Simulation summary

monoclinic TaNbP2 (Cm), (010) plane strained biaxially by +0.8% by PET-OMat-S (machine-learned potential) => strain energy E_s 1.989 meV per atom, mean biaxial stress (tension positive) 2.415 GPa
monoclinic Hf5C5O2 (C2/m), fixed Hf5N5O2 cell by DFT-LDA => mean density of states in a window of roughly ±0.4 eV centred on E_F 0.229 states/eV per atom
tetragonal RuAl (P4/mmm), fixed RuNi cell by SevenNet-0 (machine-learned potential) (remark: without LO-TO splitting) => top zone-centre optical mode 395 cm^-1
WAg (Pm-3m) by DFT-LDA => mean density of states in a window of roughly ±0.2 eV centred on E_F 1.208 states/eV per atom, average Fermi velocity 3.990 10⁵ m/s
cubic K2AgAlCl6 (Fm-3m), (001) plane strained biaxially by +1.6% by DFT (PBEsol) => calculated bandgap energy 1.99 eV
monoclinic HfTi3O8 (C2/m), +1.5% [001] uniaxial strain by DFT (PBE) => longest Ti bond length in the first coordination shell 2.052 Å, avg. transverse strain ε_T -0.539 %
orthorhombic RhCu (Pmmn) by PET-OMat-S (machine-learned potential) => total energy with respect to the P-6m2-ordered phase -26.38 meV per atom
trigonal Cd2SSe (P3m1), +0.5% [11-20] uniaxial strain by Stillinger-Weber (force field) => strain energy E_s 0.187 meV per atom, longitudinal stress in uniaxial tension (+) or compression (−) 0.430 GPa
monoclinic GeSi2 (Cm), -0.8% [010] uniaxial strain by DFT (PBE) => lattice parameter a 10.93 Å, cell length b 3.897 Å, lattice constant c 13.03 Å, ρ_calc 3.082 g/cc, nearest-neighbor distance averaged over all atoms 2.377 Å, shortest Ge–neighbor distance in the first coordination shell 2.403 Å
orthorhombic TlGaSeTe (Fmmm), +0.8% [100] uniaxial strain by PET-OMAD-S (machine-learned potential) => strain energy E_s 0.345 meV per atom, longitudinal stress in uniaxial tension (+) or compression (−) 0.507 GPa
SnSi3 (P-4m2), +2.25% uniaxial strain along [110], other dimensions held by revPBE => lowest optical phonon frequency at Γ (imaginary shown as negative) 104.2 cm^-1
tetragonal CdHgBr4 (P-4m2) by HSE06@PBE => calculated bandgap energy 2.78 eV
monoclinic W2GeSi3 (Pm) by r2SCAN meta-GGA => average volume per atom 13.8 Å³/atom
hexagonal RbVCl3 (P6_3/mmc), (0001) plane strained biaxially by +2.25% by DFT-LDA => average volume per atom 23.1 Å³/atom [experiment: unstrained RbVCl3 (P63/mmc): volume = 25.77 Å³/atom (diffraction)]
tetragonal Ba2TiSnO6 (P4/mmm) by rVV10 => bulk modulus 151 GPa
In3CuS3Te2 (P-62m) by DFT (PBE) (remark: without LO-TO splitting) => top zone-centre optical mode 348 cm^-1
rhombohedral NaLiTa2O6 (R3) by DFT (PBE) (remark: doubtful) => conduction-band effective mass 0.85 m_0
MoZn3 (Pm-3m) by rev-vdW-DF2 (remark: doubtful) => average Fermi velocity 4.600 10⁵ m/s
rhombohedral InBr3 (R-3c) by PBE+D3(BJ) => calculated E_g (direct) 1.167 eV
CuAu-ordered Ga2PAs (P-4m2), -1.6% biaxial strain in the (001) plane by DFT (PBE) => lattice parameter a 3.913 Å, lattice constant c 5.701 Å, ρ_calc 4.668 g/cc, nearest-neighbor distance averaged over all atoms 2.405 Å, shortest Ga–neighbor distance in the first coordination shell 2.390 Å, longest Ga bond length in the first coordination shell 2.452 Å
trigonal MoSeTe (P-3m1), (0001) plane strained biaxially by +1% by rev-vdW-DF2 => average volume per atom 23.3 Å³/atom
quartz (SiO2) (P3_121), (0001) plane strained biaxially by -0.75% by HSE06+D3(BJ) => calculated E_g (direct) 7.759 eV [experiment: unstrained SiO2 (P42/mnm): optical gap = 8.75 eV (single crystal, 290 K, optical absorption threshold)]
t-ZrO2 by DFT (PBEsol) => elastic tensor component C33 311.5 GPa, elastic tensor component C44 34.18 GPa, polycrystalline Poisson's ratio ν (Hill average) 0.322, aggregate compressional wave velocity V_P 6.905 km s⁻¹, polycrystalline shear wave velocity 3.536 km s⁻¹, Debye temperature from elastic wave velocities 528.7 K [experiment: Poisson's ratio = 0.31 (tetragonal, TZP ceramic); ZrO2 (phase not stated): longitudinal speed of sound = 7020 m/s (ceramic, sample density 5.70 g/cm3), transverse speed of sound = 3.66 km/s (ceramic, sample density 5.70 g/cm3)]
Mo6PbS8 Chevrel phase, (0001) plane strained biaxially by +3% by DFT-LDA (remark: doubtful) => mean density of states in a window of roughly ±0.4 eV centred on E_F 0.502 states/eV per atom
orthorhombic Li5PS4Cl2 (Amm2), (001) plane strained biaxially by -1% by r2SCAN meta-GGA => conduction-band effective mass 1.16 m_0
rhombohedral BaSnCl4 (R-3m) by DFT-LDA => calculated E_g (direct) 3.674 eV
orthorhombic RuCoNi2Si8 (Cmmm), at p = 8 GPa by GFN1-xTB (tight binding) => average volume per atom 14.0 Å³/atom
rhombohedral Mg2TiSiO6 (R3) by DFT (PBEsol) => conduction-band effective mass 2.09 m_0
ZrNi3 (Pm-3m), on the lattice of TiNi3 by DFT-LDA (remark: doubtful: the average over energy may be far from the value at the Fermi level itself, and can even change the other way) => mean density of states in a window of roughly ±0.2 eV centred on E_F 0.433 states/eV per atom, average Fermi velocity 2.041 10⁵ m/s
TlInS3 (R3m), +2% biaxial strain in the (0001) plane by vdW-DF => strain energy E_s 6.079 meV per atom, mean biaxial stress (tension positive) 1.818 GPa
trigonal HfSnS2Se2 (P3m1) by rVV10 => lowest optical phonon frequency at Γ (imaginary shown as negative) 19.23 cm^-1
rhombohedral AlGa3O6 (R-3) by DFT-LDA => average volume per atom 9.2 Å³/atom